vdW-DF2 gives orthorhombic EuGa$_{2}$Se$_{4}$ (No. 70) a formation enthalpy of -1.02 eV atom⁻¹.
revPBE+D3 gives NdScO3 (Pnma) a compression modulus of 163 GPa.
In the lab, PbFeO(BO3) (Pnma) shows a volume of 12.39 Å³/atom (293 K, diffraction). BLYP predicts that orthorhombic PbFeO(BO$_{3}$) (No. 62) has a V/N of 13.9 Å^3/atom.
In experiments on S (R-3), the volume is 23.56 Å³/atom (183 K, diffraction). r2SCAN+D3 gives rhombohedral S (No. 148) a V/N of 23.3 Å^3/atom.
In experiments on CsGdZnTe3 (Cmcm), the optical gap is 2.13 eV (at an unstated temperature, by optical absorption, on a single crystal). HSEsol gives orthorhombic CsGdZnTe$_{3}$ (No. 63) a calculated band-gap energy of 2.05 eV.
Experiment gives Rb2TeI6 (P4/mnc) an optical gap of 1.43 eV (optical). evGW0 gives Rb2TeI6 (Fm-3m) (on the r2SCAN+rVV10 structure) a calculated band-gap energy of 2.31 eV.
r2SCAN+rVV10 predicts that CoSb2O6 (P42/mnm) has a v$_{L}$ of 7.15 km/s, a S-wave velocity V$_{S}$ of 3.85 km/s and a Debye temperature (Θ$_{D}$) of 560 K.
r2SCAN-L gives cubic Ni$_{2}$TiAl (No. 225) a local spin moment on Ni of 0.00 μB.
In the lab, CuFe2O4 (phase not stated) shows a static permittivity of 11.1 (298 K, magnitude of complex permittivity, at 172.5 MHz). PBE+U gives inverse spinel CuFe$_{2}$O$_{4}$ (No. 74) an ε$_{s}$ of 20.9.
Measurements on CdP4 (P21/c) find a volume of 20.67 Å³/atom (diffraction). revTPSS gives CdP4 (P21/c) a V/N of 20.5 Å^3/atom.
In the lab, KNiF3 (Pm-3m) shows a bulk modulus of 85.07 GPa (cubic perovskite, 298 K, adiabatic, from single-crystal elastic constants, ultrasonic pulse). optB88-vdW gives perovskite KNiF$_{3}$ (No. 221) a compression modulus of 83 GPa.
PBE+D3 gives orthorhombic K$_{2}$SO$_{4}$ (No. 62) a single-crystal elastic constant C33 of 57.1 GPa, a single-crystal elastic constant C44 of 11.7 GPa and a single-crystal elastic constant C66 of 19.2 GPa.